Computed values

At the r²SCAN level, Cs3KP2O6F2 (space group Pmn21) shows a volume of 20 Å^3/atom. At the PET-OMat-S (machine-learned potential) level, CoNiAl2 (space group P21) shows a volume of 12 Å^3/atom. According to PBEsol, CsRbPdBr3Cl3 (space group C2) has a volume of 30 Å^3/atom. According to PBE, Cd8SeSTe6 (space group Cm) has a volume of 34 Å^3/atom. At the PBEsol level, CdCrSe2 (space group R3m) shows a volume of 26 Å^3/atom. At the PET-OMat-S (machine-learned potential) level, In4AlSb2As3 (space group C2) shows a volume of 31 Å^3/atom. According to PBEsol, Ni2MnGa (space group I4/mmm) has a volume of 12 Å^3/atom. At the PBEsol level, CsRbKCrF6 (space group F-43m) shows a volume of 17 Å^3/atom. At the SevenNet-l3i5 (machine-learned potential) level, Pb2SSe (space group R-3m) shows a volume of 29 Å^3/atom. At the r²SCAN level, In2AsP (space group P3m1) shows a volume of 27 Å^3/atom. According to PBE, TaNbMo3 (space group R3m) has a volume of 17 Å^3/atom. According to PBE, cubic zirconium nitride has a volume of 12 Å^3/atom. In experiments on it, the volume is 11.99 Å³/atom (diffraction). According to PET-MAD-S 1.6 (machine-learned potential), AlGaP2 (space group P-4m2) has a volume of 20 Å^3/atom. According to SevenNet-0 (machine-learned potential), KO3Br (space group R3m) has a volume of 19 Å^3/atom. In experiments on it, the volume is 16.95 Å³/atom (diffraction). According to PBEsol, Hf2TiN3 (space group Immm) has a volume of 11 Å^3/atom. At the PBE level, MoWO6 (space group P4/mmm) shows a volume of 14 Å^3/atom.